DFT results

Crystal	Space group	Case	Method	Result	measured
B20 RuGe	-	+1% uniaxial strain along [111]	BEEF-vdW	lowest zone-center optical phonon frequency (negative if imaginary) 114.6 1/cm	-
ordered CsK0.5Rb0.5PtC2	#8	-1% biaxial strain in the (010) plane	DFT-r2SCAN	lowest zone-center optical phonon frequency (negative if imaginary) 25.33 1/cm	-
W2NbHfC4	#65	-	PET-MAD-S 1.6 (machine-learned potential)	lowest zone-center optical phonon frequency (negative if imaginary) -99.04 1/cm	-
IrLiRb2Br6	#164	+1.2% biaxial strain in the (11-20) plane	DFT-r2SCAN	lowest zone-center optical phonon frequency (negative if imaginary) 24.32 1/cm; mean high-frequency relative permittivity 3.224; zero-frequency electronic refractive index (directional average) 1.796	-
ordered Cd0.75Zn0.25S0.75Te0.25	#156	-	Stillinger-Weber (force field)	lowest zone-center optical phonon frequency (negative if imaginary) 47.68 1/cm	-
AlP	P42/mnm	+3% biaxial strain in the (100) plane	r²SCAN+D3(BJ)-ATM	lowest zone-center optical phonon frequency (negative if imaginary) 60.71 1/cm; mean high-frequency relative permittivity 7.252; zero-frequency electronic refractive index (directional average) 2.693	unstrained AlP (F-43m): electronic permittivity 7.54, refractive index 2.97 (at the band-gap photon energy)
Sn3SSe5	#146	+2.4% shear strain between [1-100] and [11-20]	r²SCAN+D3(BJ)	lowest zone-center optical phonon frequency (negative if imaginary) 64.05 1/cm	-
CdBe4S5	#119	-	DFT-r2SCAN	lowest zone-center optical phonon frequency (negative if imaginary) 65.42 1/cm; orientation-averaged phonon thermal conductivity at room temperature 19.57 W m-1 K-1; lattice thermal conductivity perpendicular to the c axis at room temperature 25.34 W m-1 K-1; directionally averaged lattice thermal conductivity at room temperature without isotope scattering 20.31 W m-1 K-1	-
ordered KNa0.5Li0.5S0.5Se0.5	#25	-0.5% biaxial strain in the (100) plane	DFT-PBEsol	lowest zone-center optical phonon frequency (negative if imaginary) 79.85 1/cm; mean high-frequency relative permittivity 3.833; zero-frequency electronic refractive index (directional average) 1.958	-
Zr2Lu3YP6	#38	+0.75% biaxial strain in the (010) plane	DFT-PBEsol	lowest zone-center optical phonon frequency (negative if imaginary) 79.72 1/cm	-
TiAgZn2	Fm-3m	on the lattice of ZrAgZn2	PBEsol+SOC	lowest zone-center optical phonon frequency (negative if imaginary) 118.7 1/cm	-
GaNi2La2	#71	-	DFT-PBEsol	lowest zone-center optical phonon frequency (negative if imaginary) 85.24 1/cm	-